{"compound": "Pt3AuZn2", "space_group": "P4/mmm", "method": "r2SCAN meta-GGA", "unscreened free-electron (Drude) plasma energy [eV]": 7.29, "lowest bare plasma energy over all polarisations [eV]": 7.22, "plasmonic quality factor −ε_1/ε_2 at 633 nm": 0.36, "fraction of incident sunlight absorbed by an opaque specimen [%]": 32, "visible light transmission (VLT) through a 10 nm film [%]": 25, "hyperbolic window width [eV]": 0.00}
{"compound": "Sc6GeAs3P2", "space_group": "C2/m", "method": "r2SCAN meta-GGA", "Fermi-level DOS projected onto Sc 3d orbitals (per eV per Sc atom)": 0.19, "Fermi-level DOS projected onto Ge 4s orbitals (per eV per Ge atom)": 0.003, "Fermi-level DOS projected onto Ge 4p orbitals (per eV per Ge atom)": 0.64, "Fermi-level DOS projected onto As 4s orbitals (per eV per As atom)": 0.002, "Fermi-level DOS projected onto As 4p orbitals (per eV per As atom)": 0.14, "Fermi-level DOS projected onto P 3p orbitals (per eV per P atom)": 0.083}
{"compound": "C10H22Br2N4O2", "space_group": "P-1", "method": "r²SCAN+rVV10 shifted to the HSE06 gap", "RI at 589 nm (vibration direction 28° from b)": 1.65, "refractive index (589 nm, 36° from c)": 1.70, "index of refraction at 30° to the a-axis for a wavelength of 589 nm": 1.74}
{"compound": "NbCl4F", "space_group": "P-1", "method": "r²SCAN+rVV10", "average volume per atom [A^3/atom]": 25.5, "experimental value": "volume 26.99 Å³/atom (diffraction)"}
{"compound": "LiInWF6", "space_group": "C2/c", "method": "r²SCAN+U", "conduction-band effective mass [m₀]": 11.00}
{"compound": "Cs4Zn2PbGe", "space_group": "Amm2", "method": "r²SCAN shifted to the HSE06 gap", "a-axis refractive index at 589 nm": 3.41, "refractive index along the b axis at 589 nm": 2.84, "index of refraction along c at a wavelength of 589 nm": 3.55}
{"compound": "BaPbF4", "space_group": "P4/mmm", "method": "r2SCAN meta-GGA", "conduction-band density-of-states effective mass [m₀]": 0.53, "300 K effective density of conduction-band states N_C [cm⁻³]": 9.8e+18, "E_CB2 − E_CB1 [eV]": 3.08, "m_h [m₀]": 3.2, "m*_DOS,h [m₀]": 3.1, "effective DOS N_v (T = 300 K) [cm⁻³]": 1.4e+20}
{"compound": "CaMnFeP2", "space_group": "I-4m2", "method": "r²SCAN with spin–orbit coupling", "magnetic polarization J (spin only) [T]": 0.14}